{"compound": "SrAl4", "space_group": "I4/mmm", "system": "(001) surface", "method": "r2SCAN+rVV10", "workfunction [eV]": 3.18, "observed": "SrAl4 (body-centred tetragonal, I4/mmm): work function 3.05 eV (film, (001) face, UPS secondary electron cutoff)"}
{"compound": "CaVO2", "space_group": "R-3m", "method": "r2SCAN+U", "density ρ [g/cm^3]": 4.40, "decomposition energy ΔEd (compound minus competing phases) [meV per atom]": 26}
{"compound": "orthorhombic BaSn2S5", "space_group": "Pccn, orthorhombic", "system": "(012) surface", "method": "r²SCAN", "surface formation energy [J m-2]": 0.33}
{"compound": "monoclinic Gd4N2S3", "space_group": "C2/m, monoclinic", "method": "r²SCAN", "density ρ [g/cm^3]": 6.34, "decomposition energy ΔEd (compound minus competing phases) [meV per atom]": -30, "cohesive energy Ec [eV per atom]": 6.00}
{"compound": "anti-PbCl2-type Cs2Se", "method": "r2SCAN+rVV10", "average volume per atom [Å3/atom]": 42.7}
{"compound": "orthorhombic ZrMoSi", "space_group": "Pnma, orthorhombic", "system": "species: O2", "method": "r²SCAN", "energy liberated on incorporation of O2 [eV per molecule]": 10.00, "first-step O2 uptake by mass [%]": 8.3}
{"compound": "monoclinic ScGa3N4", "space_group": "Cm, monoclinic", "system": "(010) surface, atoms: as cut", "method": "r2SCAN+rVV10", "depth of the valence band maximum below the vacuum level in semilocal DFT [eV]": 5.48, "E_vac − E_CBM (semilocal DFT) [eV]": 2.90}
{"compound": "orthorhombic PrAgAs2", "space_group": "Pnma, orthorhombic", "method": "r2SCAN+rVV10", "shear modulus [GPa]": 48, "Young's modulus [GPa]": 120}